Experimentally, ZrTe3 (P21/m) has a volume of 28.95 Å³/atom (293 K, diffraction). At the optB86b-vdW level, ZrTe3 in P2_1/m shows a V/N of 29.0 Å³/atom.

At the HSE06 level, BaSr3Ti4O12 in Amm2 shows a V/N of 12.1 Å³/atom.

In the lab, DyAgSb2 (P4/nmm) shows a volume of 23.78 Å³/atom (diffraction). At the r2SCAN+rVV10 level, DyAgSb2 in P4/nmm shows a V/N of 23.9 Å³/atom.

At the revTPSS level, La5RhGa2 in Pbam shows a V/N of 28.5 Å³/atom.

At the HSEsol level, Y7CdIn8Te16 in R-3m shows a V/N of 32.0 Å³/atom.

Measurements on IrAs3 (Im-3) find a volume of 18.97 Å³/atom (diffraction). According to r²SCAN, skutterudite IrAs3 has a V/N of 19.3 Å³/atom.

At the PBEsol level, Hf4N3 in R3m shows a V/N of 13.0 Å³/atom.

When KGd(CO3)F2 (Fddd) is measured, the volume is 13.38 Å³/atom (diffraction). At the r²SCAN level, KGd(CO3)F2 in Fddd shows a V/N of 13.3 Å³/atom.

At the r2SCAN+rVV10 level, MgZn4O5 in I4/m shows a V/N of 9.6 Å³/atom.

Measurements on YTi2Ga4 (I4/mmm) find a volume of 17.65 Å³/atom (diffraction). According to r2SCAN+rVV10, YTi2Ga4 in I4/mmm has a V/N of 17.5 Å³/atom.

At the r2SCAN+U level, MgV4O10 in P-1 shows a V/N of 12.2 Å³/atom.

According to r²SCAN, PrFeCo4 in P-6m2 has a V/N of 14.7 Å³/atom.

At the r²SCAN level, WIr31 in Pm-3m (no spin) shows a V/N of 14.2 Å³/atom.

At the r2SCAN+rVV10 level, Ag3BiTe4 in R3m shows a V/N of 31.0 Å³/atom.

When Mn (I-43m) is measured, the volume is 12.21 Å³/atom (298 K, diffraction). At the r²SCAN level, hcp Mn in P6_3/mmc (no spin) shows a V/N of 10.4 Å³/atom.

Measurements on PbBi2S4 (Pnma) find a volume of 24.86 Å³/atom (diffraction). At the r2SCAN+rVV10 level, galenobismutite (PbBi2S4) shows a V/N of 24.9 Å³/atom.